Computed values

crystal & space group & theory & V/N [A^3/atom] & experiment \\
\hline
CoGe$_2$LiMgNi & Pmm2, No. 25 & r2SCAN & 15.3 & - \\
Mg$_5$Mo$_4$O$_{24}$Re$_2$ & P-1, No. 2 & r2SCAN & 19.2 & - \\
Pb$_2$Sr & Pnma, No. 62 & r2SCAN & 35.2 & - \\
Fe2AlSi & Fm-3m & r2SCAN & 10.7 & - \\
Sr$_2$SiO$_4$ (distrontium silicate) & C2/c, No. 15 & r2SCAN & 14.7 & - \\
Au$_3$Se$_4$Ta & P-43m, No. 215 & r²SCAN+rVV10 & 27.2 & - \\
NbMnFe2Co4 & I4/mmm & r2SCAN & 12.4 & - \\
monoclinic Al1 Ca1 Lu3 O9 Si1 & No. 14 & r2SCAN & 13.0 & - \\
CdIn$_2$O$_6$Ti & R3, No. 146 & r2SCAN & 12.2 & - \\
DyHg$_4$Lu$_3$ & Im-3m, No. 229 & PBEsol & 23.5 & - \\
ordered Hg$_{0.5}$Zn$_{0.5}$S & R3m, No. 160 & r²SCAN+rVV10 & 22.3 & - \\
Th3P4-type As$_4$Th$_3$ & - & r2SCAN & 25.2 & - \\
Al$_2$BiIn$_3$Sb$_4$ & R3m, No. 160 & HSE06+D3 & 31.7 & - \\
LaO$_9$PbSi$_3$Tl & P-1, No. 2 & r2SCAN & 15.1 & - \\
BePtO3 & R-3c & r2SCAN & 9.3 & - \\
CaTi3In2 & P4/mmm & r2SCAN & 21.4 & - \\
KPbTiTaO6 & R3m & r2SCAN & 12.7 & - \\
Cs3AlBi2 & P21/c & r²SCAN+rVV10 & 46.8 & - \\
As$_3$B$_4$Si & I-42m, No. 121 & r2SCAN & 13.5 & - \\
HfO$_3$Rb$_2$ & Cmcm, No. 63 & r²SCAN0 & 19.1 & - \\
B3 magnesium telluride & - & HSE06+D3 & 32.1 & MgTe (P63mc): volume = 33.00 Å³/atom (diffraction) \\
TbBeGe & P63/mmc & r2SCAN & 18.1 & - \\
MgGeN$_2$ (magnesium germanium nitride) & P-4m2, No. 115 & r²SCAN+rVV10 & 11.6 & - \\
SnTi$_2$W$_7$ & P4/mmm, No. 123 & r2SCAN & 16.3 & - \\